the barium lanthanum niobium nitride BaLa₂NbN₄ (Cmcm, no. 63) was studied in r²SCAN, where its R at λ = 450 nm equals 25 %, its R at λ = 550 nm equals 19 %, its R at λ = 633 nm equals 13 % and its R at λ = 650 nm equals 12 %.
the strontium copper titanium sulfide SrCu₂TiS₄ (I222, no. 23) was studied in r²SCAN, where its bandgap pressure coefficient αP equals -91.2 meV/GPa, its calculated V(dE_g/dV) equals 3.28 eV, its calculated V(∂Eg^dir/∂V) equals 3.28 eV and its bulk modulus B equals 36.0 GPa.
The 119Sn Mössbauer spectrum of Mn2Ni5Sn (Pbam) was studied in r²SCAN, where its isomer shift at Sn nuclei (CaSnO₃ or SnO₂ standard) equals 1.44 mm/s, its tin quadrupole splitting Δ equals 0.14 mm/s, its principal EFG component Vzz at the Sn site equals -1.69 ×10²¹ V/m² and its tin electric field gradient (EFG) asymmetry parameter equals 0.32.
HSeF (P1, no. 1) was studied in r2SCAN+rVV10, where its H–F nearest-neighbor distance equals 0.99 Å and its shortest Se–Se bond length equals 2.36 Å.
TiTa2Si (Cmcm) was studied in r²SCAN, where its D(EF) with spin-orbit interaction equals 0.61 per eV per atom and its atomisation energy per atom including spin-orbit effects equals 6.50 eV/atom.
the lithium barium iron nitride LiBa₂Fe₂N₃ (C2/c, no. 15) was studied in r²SCAN, where its elastic constant C44 equals 30.9 GPa, its elastic constant C55 equals 40.1 GPa, its elastic constant C66 equals 39.6 GPa, its elastic constant C15 equals -8.0 GPa, its elastic constant C25 equals 7.2 GPa and its elastic constant C35 equals 3.1 GPa.
the niobium telluride Nb₂Te₉ (P1̄, no. 2) was studied in r2SCAN+rVV10, where its calculated electronic band gap equals 0.54 eV.
Within r²SCAN, the Sr-Mg-Ag-Zn compound SrMgAg₂Zn₂ (P3̄m1, no. 164) (remark: metallic, and in good metals electrons carry most of the heat) is found to have a Wiedemann–Franz estimate of κe at room temperature of 70 W/(m·K), a Pugh ratio (K/G) of 2.28, a speed of longitudinal sound waves of 3.81 km/s, a transverse sound velocity of 2.00 km/s, a mean sound speed of 2.24 km/s, a Debye temperature TD of 239 K and a minimum phonon thermal conductivity of 0.56 W/(m·K).
Within r²SCAN, LaY2Si6 (P6/mmm) (remark: elastically unstable) is found to have a crystal density of 4.49 g/cm^3.
1:2 ordered perovskite barium magnesium tantalum oxide was studied in r²SCAN, where its bandgap pressure coefficient αP equals 6.3 meV/GPa, its calculated V(dE_g/dV) equals -0.92 eV, its calculated V(∂Eg^dir/∂V) equals 0.08 eV and its bulk modulus B equals 146 GPa.
Sc6BBi2 (Fm-3m) was studied in r²SCAN, where its magnetic moment per atom equals 0.48 μB/atom.
Within r²SCAN, Ag5Au4Ga (P-1) is found to have a D(EF) of 0.26 per eV per atom.
Within r²SCAN, EuBi₂O₄Cl (P4/mmm, no. 123) is found to have a Pugh ratio (K/G) of 1.98, a speed of longitudinal sound waves of 3.91 km/s, a transverse sound velocity of 2.15 km/s, a mean sound speed of 2.39 km/s, a Debye temperature TD of 277 K and a minimum phonon thermal conductivity of 0.69 W/(m·K).
Within r²SCAN, the Ca-Ag-Al compound Ca₄AgAl (P4/mmm, no. 123) is found to have a (ρλ)_max (worst transport axis) of 16.3 ×10⁻¹⁶ Ω m².
the magnesium palladium boride MgPd₃B (Cm, no. 8) was studied in r²SCAN, where its average Bader volume per Mg atom equals 5.8 Å3, its average Bader volume per Pd atom equals 19.1 Å3 and its average Bader volume per B atom equals 6.9 Å3.
the Pt-Cu-Au compound PtCu₂Au (Pmmm, no. 47) was studied in r²SCAN, where its Pt–Cu nearest-neighbor distance equals 2.62 Å and its Cu–Au nearest-neighbor distance equals 2.69 Å.
Within r²SCAN, ScCoPdSn (F-43m) is found to have a magnitude of ms(Co) with SOC of 1.71 μ_B.
the sodium uranium hafnium sulfide Na₄UHf₃S₈ (R3̄m, no. 166) was studied in r²SCAN, where its average Bader charge of Na equals 0.86 e, its average Bader charge of U equals 1.85 e, its average Bader charge of Hf equals 2.00 e and its average Bader charge of S equals -1.41 e.
Na3Mg2RuO6 (C2/m) was studied in r²SCAN, where its unsigned quadrupole coupling constant (QCC) of Ru equals 19.6 MHz and its highest ν_NQR(Ru) equals 5.63 MHz.
Within HSE, the indium zirconium nitride InZr₄N₃ (P6₃/mmc, no. 194) is found to have a calculated band gap including spin-orbit coupling of 0.00 eV.
Within r²SCAN, the barium rhodium germanide BaRh₂Ge₂ (I4/mmm, no. 139) is found to have a D(EF) of 0.22 per eV per atom.
Within r2SCAN+rVV10, the indium tin sulfide In₂Sn₂S₅ (C2/m, no. 12) is found to have an electron effective mass of 0.34 m₀.
Within r2SCAN+rVV10, C10H8CdClN3O2 (P-1) is found to have an elastic constant C24 of -0.1 GPa, an elastic constant C25 of -0.8 GPa, an elastic constant C26 of -4.3 GPa, an elastic constant C34 of 0.9 GPa, an elastic constant C35 of 2.0 GPa and an elastic constant C36 of -1.0 GPa.
Within r²SCAN, the Fe-Rh-Pt compound Fe₂RhPt (P4/mmm, no. 123) is found to have a width of the photon-energy range with hyperbolic dispersion of 0.01 eV and a mean imaginary part of the interband dielectric function from 800 to 2500 nm of 38.
the barium gold bismuth iodide Ba₆AuBi₂I₃ (C2/m, no. 12) was studied in r2SCAN+rVV10, where its number of electrons in occupied 6p states per Bi atom equals 5.0, its VBM-referenced center of mass of the occupied Bi 6p partial DOS equals -1.62 eV, its number of electrons in occupied 5p states per I atom equals 5.7 and its VBM-referenced center of mass of the occupied I 5p partial DOS equals -4.97 eV.
Within r²SCAN, the Ba-Ag-Ga compound Ba₂Ag₇Ga₂ (C2/m, no. 12) is found to have an unsigned quadrupole coupling constant (QCC) of Ga of 16.8 MHz and a highest ν_NQR(Ga) of 8.76 MHz.
Within r2SCAN+rVV10, the manganese telluride Mn₅Te₈ (C2/m, no. 12) is found to have a magnitude of ms(Mn) with SOC of 4.00 μ_B, a magnitude of ms(Te) with SOC of 0.15 μ_B and a net spin magnetic moment including spin–orbit interaction of 19.24 μB per formula unit.
the yttrium hafnium phosphide Y₅HfP₆ (C2/m, no. 12) was studied in r²SCAN, where its ε1 at 633 nm equals 11 and its imaginary part of the dielectric constant at a wavelength of 633 nm equals 9.3.
When CaIn2P2 (P63/mmc) is measured, the volume is 24.39 Å³/atom (90 K, diffraction). the calcium indium phosphide CaIn₂P₂ (R3̄m, no. 166) was studied in r2SCAN+rVV10, where its atomic volume equals 24.5 Å³/atom.
Within r²SCAN, the barium yttrium iridium oxide Ba₃YIr₂O₉ (P3̄m1, no. 164) is found to have a plasma frequency ωp of 1.13 eV, an rms Fermi velocity ⟨v_F²⟩^(1/2) of 1.88 ×10⁵ m/s, a product of resistivity and mean free path of 79.9 ×10⁻¹⁶ Ω m², a smallest intraband plasma frequency of 0.82 eV, a max. plasma freq. of 1.25 eV and a figure of merit ρλ along the optimal transport axis of 69.5 ×10⁻¹⁶ Ω m².
Within r2SCAN+rVV10, carbon (Immm, no. 71) is found to have a number of electrons in occupied 2p states per C atom of 2.9 and a VBM-referenced center of mass of the occupied C 2p partial DOS of -6.34 eV.
Within r²SCAN, YIrCuGe2 (I-4m2) is found to have an ε1 at 633 nm of 0.53 and an imaginary part of the dielectric constant at a wavelength of 633 nm of 10.